According to PET-MAD-S 1.6 (machine-learned potential), CsLiHgSe2 (I-4m2) has a cell volume per atom of 29.0 Å³/atom.

At the DFT (r2SCAN) level, TaFe2Ni (P4/mmm) (at 2.5 GPa) shows a cell volume per atom of 12.3 Å³/atom.

At the DFT-PBEsol level, CsIrS2 (P-3m1) shows a cell volume per atom of 22.1 Å³/atom.

At the DFT-PBEsol level, gittinsite (CaZrSi2O7) shows a cell volume per atom of 12.4 Å³/atom. As measured, it has a volume of 12.38 Å³/atom (diffraction).

According to PBEsol+D3(BJ), chalcopyrite ZnGeAs2 (-1% strain applied along the [100] axis) has a cell volume per atom of 21.7 Å³/atom. When unstrained ZnGeAs2 (I-42d) is measured, the volume is 22.40 Å³/atom (diffraction).

According to hybrid DFT (HSE06), wurtzite InAs (P6_3mc) (+1.6% strain applied along the [0001] axis) has a cell volume per atom of 28.7 Å³/atom. When unstrained InAs (F-43m) is measured, the volume is 27.79 Å³/atom (diffraction).

According to MACE-MPA-0 (machine-learned potential), BiAlPAs (Cc) has a cell volume per atom of 25.6 Å³/atom.

At the DFT (LDA) level, ScGe2 (Cmcm) (+2.4% uniaxial strain along [001]) shows a cell volume per atom of 17.5 Å³/atom.

According to MS-PBEl, NbPtGa (F-43m) (-1% strain applied along the [001] axis) has a cell volume per atom of 18.0 Å³/atom.

At the PET-OMat-S (machine-learned potential) level, AlSc2In (P4/mmm) shows a cell volume per atom of 21.1 Å³/atom.

At the MACE-MPA-0 (machine-learned potential) level, Ge3C (R-3m) shows a cell volume per atom of 17.4 Å³/atom.

At the hybrid DFT (HSE06) level, SrPbO3 (I4/mcm) shows a cell volume per atom of 14.6 Å³/atom. In the lab, SrPbO3 (Pnma) shows a volume of 14.54 Å³/atom (diffraction).